First-principles data

## TaMoTe4 [P-62m]
r²SCAN+rVV10 results
calculated density: 8.30 g cm⁻³
energy above the convex hull of competing phases: 28 meV/atom
cohesive energy Ec: 4.40 eV/atom
density of states at the Fermi level: 0.61 per eV per atom

## Ni2In-type dimagnesium silicide
DFT (PBE) results
cell volume per atom: 18.9 Å^3/atom
lab value: Mg2Si (Fm-3m): volume 21.22 Å³/atom (diffraction)

## BaCdO2 [Pnma]
r²SCAN+rVV10 results
formation enthalpy: -2.12 eV/atom

## MoBP [P63/mmc]
DFT (r2SCAN) results
magnetic moment per atom: 0.00 μB/atom